Calculated properties

Within PBEsol, IrMn intermetallic (P4/mmm, #123) ((001) plane strained biaxially by -1.2%) is found to have a mean density of states in a window of roughly ±0.4 eV centred on E$_{F}$ of 0.991 states/eV per atom, a largest local magnetic moment (spin contribution) of 1.937 Bohr magnetons, an energy difference ΔE with respect to the unstrained lattice of 5.368 meV per atom and a direction-averaged in-plane stress σ$_{ip}$ (positive for tension) of -5.340 GPa.
Within LDA (VWN), WMoS$_{2}$Se$_{2}$ (P-6m2, #187) (pressurized to 4 GPa) is found to have a computed band gap E$_{g}$ of 0.51 eV. Measurements on WMoS2Se2 (alloy, P63/mmc) find an optical gap of 1.74 eV (nanostructure, UV-Vis absorbance).
Within HSE06+D3(BJ)-ATM, In$_{3}$Ga$_{4}$AlN$_{8}$ (indium gallium aluminum nitride) (Pm, #6) is found to have a computed minimum vertical band gap of 1.702 eV.
rock-salt titanium(III) nitride (Fm-3m, #225) was studied in vdW-DF-cx, where its bulk modulus B equals 290 GPa. In the lab, it shows a bulk modulus of 325 GPa (cubic).
Within SevenNet-0 (machine-learned potential), Sc2BiAlO6 (R3) is found to have a lowest Γ-point phonon frequency excluding acoustic modes (imaginary reported as negative) of 106.6 1/cm.
Within r2SCAN, Nb$_{4}$AlN$_{5}$ (niobium aluminum nitride) (C2/m, #12) ((100) plane strained biaxially by -1%) (remark: doubtful) is found to have an energy difference ΔE with respect to the unstrained lattice of 1.460 meV per atom.
Within PBE, Hf$_{2}$CN (C2/m, #12) (P-3m1 configuration) is found to have a cell volume per atom of 12.2 Å³/atom.
HfNbTi$_{2}$O$_{8}$ (hafnium niobium titanium oxide) (P422, #89) ((100) plane strained biaxially by -1.6%) was studied in SevenNet-0 (machine-learned potential) (remark: doubtful: the cells may differ in a second way, such as a distortion that only some of them made, so their differences needn't come from the stated change), where its cell volume per atom equals 10.5 Å³/atom.
HfVO$_{4}$ (hafnium vanadium oxide) (P2$_{1}$, #4) (ε$_{biax}$ = +3% in the (010) plane, all other strains zero) was studied in PBE, where its computed band gap E$_{g}$ equals 0.00 eV.
Zr$_{3}$AlN (zirconium aluminum nitride) (Cmcm, #63) ((001) plane strained biaxially by -1.5%) was studied in PBE, where its a-axis length equals 3.318 Å, its lattice parameter b equals 11.40 Å, its length of lattice vector c equals 9.108 Å, its density equals 6.067 g/cm^3, its average nearest-neighbor distance equals 2.383 Å and its smallest first-neighbour distance of nitrogen equals 2.240 Å. Measurements on Zr3AlN (Cmcm) find a = 3.369, b = 11.498, c = 8.982 Å (single crystal, single-crystal X-ray diffraction, on the paper's own axes).
Within LDA, a 2D form of MoReSe$_{4}$ (molybdenum rhenium selenide) (biaxially strained in plane by -0.5%) is found to have a WF of 4.50 eV.
ScVSi$_{2}$ (scandium vanadium silicide) (Pmc2$_{1}$, #26) (ε_[001] = +3%, uniaxial) was studied in PBE, where its cell volume per atom equals 15.6 Å³/atom.
Within PBEsol, MnFePtNi$_{9}$ intermetallic (P4mm, #99) ((110) plane strained biaxially by +2%) is found to have a net magnetization of 1.01 μB/atom.
GeSb$_{2}$Se$_{2}$Te$_{2}$ (Imm2, #44) (pressurized to 2 GPa) was studied in r2SCAN, where its a-axis length equals 5.733 Å, its lattice parameter b equals 5.949 Å, its length of lattice vector c equals 11.75 Å, its density equals 6.042 g/cm^3 and its average nearest-neighbor distance equals 2.686 Å.
Zn$_{4}$SeTe$_{3}$ (P-4m2, #115) was studied in B3LYP, where its computed minimum vertical band gap equals 2.380 eV.
In$_{5}$Al$_{2}$PAs$_{6}$ (Imm2, #44) ((001) plane strained biaxially by -0.5%) was studied in PBEsol, where its cell volume per atom equals 26.1 Å³/atom.